Calculated properties

| crystal | symmetry | system | theory | remark | mean atomic volume [Å3/atom] | measured |
|---|---|---|---|---|---|---|
| monoclinic Ge7Si6Sn | C2, monoclinic | - | PBEsol | - | 22 | - |
| Hf4Sn2SiGeO16 | Pmmm | -0.5% uniaxial strain along [010] | PBE | - | 12 | - |
| cubic ReTe2 | Pa-3, cubic | -0.8% biaxial strain in the (110) plane | CHGNet 0.3.0 (machine-learned potential) | - | 23 | - |
| Ba4AlSn3 | Pmm2 | +1.2% biaxial strain in the (001) plane | RPBE | - | 42 | - |
| tetragonal AsB2Sb | P-4m2, tetragonal | -2% biaxial strain in the (001) plane | WC | - | 16 | - |
| tetragonal BaO6SrZr2 | P4/mmm, tetragonal | at 4.5 GPa | PET-OMat-S+D3(BJ) (machine-learned potential) | - | 14 | - |
| W4S5Te3 | Pm | - | PBE+D3(BJ) | - | 20 | - |
| tetragonal Ni2Pt | I4/mmm, tetragonal | - | MEAM (force field) | doubtful: it relaxed to a cell whose proportions differ from the given one's by over 8% | 12 | - |
| rhombohedral Fe2O12S3 | R-3, rhombohedral | +1% biaxial strain in the (0001) plane | PBEsol | - | 13 | unstrained Fe2O12S3 (R-3): volume 12.75 Å³/atom (diffraction) |
| monoclinic InN2Ti | C2/m, monoclinic | -0.5% uniaxial strain along [010] | PBE | - | 12 | - |
| CaMg4Nd | F-43m | - | PBEsol | not the ground state | 27 | - |
| rhombohedral Pb4Se7Sn3 | R-3m, rhombohedral | +2% biaxial strain in the (0001) plane | MACE-MPA-0 (machine-learned potential) | - | 30 | - |
| tetragonal Al2GaInSb4 | P-42m, tetragonal | - | PBE | - | 32 | - |
| scheelite-type KO4Ru | - | +4.5% biaxial strain in the (110) plane | PBEsol | - | 18 | unstrained KO4Ru (I41/a): volume 17.03 Å³/atom (diffraction) |
| orthorhombic CSi | Pmma, orthorhombic | at 8 GPa | r2SCAN | - | 10 | CSi (24-layer polytype, R3m) at ambient pressure: volume 10.37 Å³/atom (diffraction) |
| cubic ordered GaSb0.25P0.75 | P-43m, cubic | - | PBE | - | 23 | - |
| tetragonal BiO6Sr2Ta | P4/mmm, tetragonal | at 6 GPa | PBE | - | 15 | - |
| CeN | Fm-3m | - | SevenNet-l3i5 (machine-learned potential) | - | 16 | volume 15.73 Å³/atom (diffraction) |
| monoclinic Ge2NiPd3Si2 | Pm, monoclinic | - | PBEsol | - | 15 | - |
| monoclinic CoCuHf4 | C2/m, monoclinic | -0.75% uniaxial strain along [010] | MACE-MPA-0 (machine-learned potential) | - | 18 | - |
| trigonal Al4SSeTe2 | P3m1, trigonal | -1.6% biaxial strain in the (0001) plane | PET-OMat-S+D3(BJ) (machine-learned potential) | - | 26 | - |
| β-NaS | - | +3% biaxial strain in the (11-20) plane | PBEsol | - | 22 | unstrained NaS (R-3m): volume 26.23 Å³/atom (diffraction) |
| hexagonal AsV | P63/mmc, hexagonal | - | PET-OMat-S (machine-learned potential) | - | 15 | - |
| monoclinic Al2GaInP4 | Pm, monoclinic | - | MACE-MPA-0 (machine-learned potential) | - | 22 | - |